DFT results

| Formula | Symmetry | System | lab value | Method | Mean atomic volume [Å³ per atom] |
|---|---|---|---|---|---|
| SnPtO$_{4}$ | Cmmm | +1.5% biaxial strain in the (100) plane | - | HSEsol | 11.4 |
| LaNbO4 | I41/amd | - | LaNbO4 (C2/c): volume = 13.95 Å³/atom (diffraction) | SevenNet-l3i5+D3(BJ) (machine-learned potential) | 16.6 |
| Ba7ScBi2O2 | I4/mmm | - | - | MACE-MPA-0 (machine-learned potential) | 38.5 |
| TaCo$_{2}$Al$_{5}$ | I4/mmm | at 3 GPa | - | PET-OMat-S (machine-learned potential) | 13.6 |
| NbPdNO | P4/nmm | - | - | HSE06 | 10.6 |
| Pt2GeSi2 | P63/mmc | - | - | r2SCAN+SOC | 16.4 |
| LaFe2Ga | P63/mmc | - | - | r2SCAN | 19.8 |
| LaTaO4 | I41/a | at 10 GPa | LaTaO4 (Cmc21) at ambient pressure: volume = 13.70 Å³/atom (diffraction) | r2SCAN | 13.1 |
| AgSbSe | Pnma | +0.8% uniaxial strain along [001] | - | HSE06 | 29.8 |
| La2PtO4 | I4/mmm | - | - | PBEsol | 14.8 |
| 6R-TaSe$_{2}$ | - | -1% uniaxial strain along [11-20] | unstrained TaSe2 (P63/mmc): volume = 21.75 Å³/atom (diffraction) | rVV10 | 22.6 |
| TiCo$_{4}$Al$_{3}$ | I4/mmm | at 9 GPa | - | r2SCAN | 11.2 |